DFT results

We ran r²SCAN on jadeite (NaAlSi2O6) in C2/c and found that its lattice constant a is 9.428 Å, its b lattice parameter is 8.557 Å, its unit cell dimension c is 5.230 Å, its volumetric mass density is 3.340 g cm⁻³, its mean nearest-neighbour (NN) spacing is 1.713 Å and its conventional unit-cell parameter β is 107.7 °. As measured, it has a = 9.428, b = 8.565, c = 5.226 Å (single crystal, single-crystal X-ray diffraction, on the paper's own axes) and a density of 3.34 g/cm³ (jadeite, natural jade).